Q: What does hybrid DFT (HSE06) give for BaAu$_2$In$_2$ (I4/mmm, no. 139)?
A: The formation energy from the elements is -0.58 eV/atom.

Q: What does DFT (LDA) give for ZrWTi$_2$ (Fm$\bar{3}$m, no. 225)?
A: The atomic volume is 16.5 A^3/atom.

Q: What does DFT (LDA) give for Ca$_4$TeSeF$_4$ (Cmmm, no. 65) (ε$_{biax}$ = +1% in the (001) plane)?
A: The calculated E$_g$^dir is 2.272 eV.

Task: estimate the MACE-MPA-0 (machine-learned potential) result for MnPd$_3$ (R$\bar{3}$m, no. 166).
Answer: atomic volume 15.4 A^3/atom
As measured, MnPd3 (I4/mmm) has a volume of 14.83 Å³/atom (diffraction).

Q: What does SCAN+rVV10 give for TiGeO4 (I-4m2)?
A: The atomic volume is 10.9 A^3/atom.

Task: estimate the SevenNet-l3i5 (machine-learned potential) result for ordered Mg$_{0.2}$Zn$_{0.8}$Se (I$\bar{4}$, no. 82).
Answer: atomic volume 24.3 A^3/atom

Q: What does GW (G0W0@r²SCAN) give for ordered Sn$_{0.25}$Ge$_{0.5}$Si$_{0.25}$O$_2$ (Cmmm, no. 65)?
A: The calculated E$_{gap}$ is 4.41 eV.

Q: What does PET-MAD-S 1.6 (machine-learned potential) give for Fr2KYBr6 (Fm-3m)?
A: The atomic volume is 41.5 A^3/atom.

Q: What does hybrid DFT (HSE06) give for LiAg$_2$Al$_3$Te$_6$ (P31m, no. 157)?
A: The maximum zone-centre vibrational frequency of the computational cell is 327.2 cm^-1 and the ΔE$_{mix}$ vs. P3m1 AgAlTe$_2$ and P3m1 LiAlTe$_2$ is -1.386 meV per atom.

Task: estimate the DFT (r2SCAN) result for SrGaP (P3m1, no. 156).
Answer: formation energy from the elements -0.81 eV/atom

Task: estimate the DFT (PBEsol) result for RhCu$_7$ (Fm$\bar{3}$m, no. 225).
Answer: electrical resistivity at 300 K 6.4 μΩ cm

Task: estimate the PET-OMat-S (machine-learned potential) result for AuAg$_4$ (I4/m, no. 87) (10 GPa) (remark: without LO-TO splitting).
Answer: top zone-centre optical mode 175 cm^-1

Q: What does DFT (PBEsol) give for BeCdO$_2$ (I$\bar{4}$2d, no. 122)?
A: The calculated E$_{gap}$ is 1.39 eV.

Q: What does rev-vdW-DF2 give for Li$_2$SbTe (Amm2, no. 38)?
A: The atomic volume is 25.6 A^3/atom.

Q: What does DFT (PBEsol) give for Ba$_2$Lu$_2$O$_5$ (Ima2, no. 46)?
A: The formation energy from the elements is -3.16 eV/atom.

Task: estimate the DFT (PBEsol) result for ordered Mg$_{0.75}$Cd$_{0.25}$O (Pmmm, no. 47).
Answer: bulk modulus K 155 GPa

Q: What does hybrid DFT (HSE06) give for RbAg$_2$CuS$_2$ (I4/mmm, no. 139) (remark: without LO-TO splitting)?
A: The top zone-centre optical mode is 420 cm^-1.

Task: estimate the rVV10 result for Sn2PtSeS5 (Cm).
Answer: bulk modulus K 37 GPa

Q: What does DFT (LDA) give for CuSiP$_2$ (I$\bar{4}$2d, no. 122)?
A: The DOS within ~0.2 eV of E$_F$ is 0.541 states/eV per atom.

Task: estimate the PBEsol on HSE06 bands with spin–orbit coupling result for WSTe (P$\bar{3}$m1, no. 164).
Answer: mean mobility of electrons over crystal directions at 300 K 106.2 cm²/Vs, mobility of electrons within the basal plane at T = 300 K 114.1 cm²/Vs, μ$_e$ along c at 300 K 90.27 cm²/Vs, mean mobility of electrons parallel to the strained plane at T = 300 K 114.1 cm²/Vs, electron mobility perpendicular to the strained plane at 300 K 90.27 cm²/Vs and μ$_h$ (300 K, directional average) 126.5 cm²/Vs

Task: estimate the DFT (r2SCAN) result for TaVW2 (P2/m).
Answer: electron-phonon coupling constant λ 0.453 and mean free path l$_e$ of conduction electrons at 300 K 8.059 nm

Q: What does hybrid DFT (HSE06) give for PdSiGe (Pmn2$_1$, no. 31) (remark: without LO-TO splitting)?
A: The top zone-centre optical mode is 379 cm^-1.

Q: What does HISS give for ordered In$_{0.75}$Al$_{0.25}$As (R3m, no. 160) (same cell size and shape as In$_3$AlP$_4$)?
A: The calculated E$_g$^dir is 1.900 eV.

Task: estimate the hybrid DFT (HSE06) result for BaMgAg$_2$Al (I$\bar{4}$m2, no. 119).
Answer: calculated E$_{gap}$ 0.00 eV

Q: What does DFT (r2SCAN) give for La$_2$Rh$_2$AlSi (P4mm, no. 99)?
A: The atomic volume is 22.1 A^3/atom.

Q: What does PBEsol+DMFT give for BaNi$_2$Sn$_2$O$_7$ (I4/mmm, no. 139) (remark: not the ground state)?
A: The largest persistent d-electron local moment in the paramagnet is 1.889 Bohr magnetons and the largest instantaneous d-shell magnetic moment is 1.918 Bohr magnetons.

Task: estimate the DFT (r2SCAN) result for TaMoCo6 (P-6m2) (on the lattice of TaMoRh6) (remark: doubtful).
Answer: DOS within ~0.2 eV of E$_F$ 1.256 states/eV per atom, spin polarization around the Fermi energy -26.53 % and largest local magnetic moment (spin contribution) 1.319 Bohr magnetons

Q: What does DFT (r2SCAN) give for BePbSn$_2$Te$_4$ (P2/m, no. 10)?
A: The minimum optical phonon frequency ω$_{min}$ at the Γ point (imaginary modes negative) is -262.2 cm^-1.

Q: What does DFT (r2SCAN) give for Co$_4$Ni$_6$CuAg (I4/mmm, no. 139)?
A: The calculated E$_{gap}$ is 0.00 eV.

Q: What does rMS-RPBEl give for TaPt (P4/mmm, no. 123)?
A: The atomic volume is 15.9 A^3/atom.

Q: What does AM05 give for Zr$_3$NiAuCuAl$_3$ (P$\bar{6}$, no. 174) (remark: doubtful: it includes the strain energy of another functional's geometry)?
A: The formation energy from the elements is -0.60 eV/atom.

Q: What does HSEsol give for Zr$_2$S (P6$_3$/mmc, no. 194) (+1.5% [0001] uniaxial strain, lateral dimensions fixed)?
A: The minimum optical phonon frequency ω$_{min}$ at the Γ point (imaginary modes negative) is 84.83 cm^-1.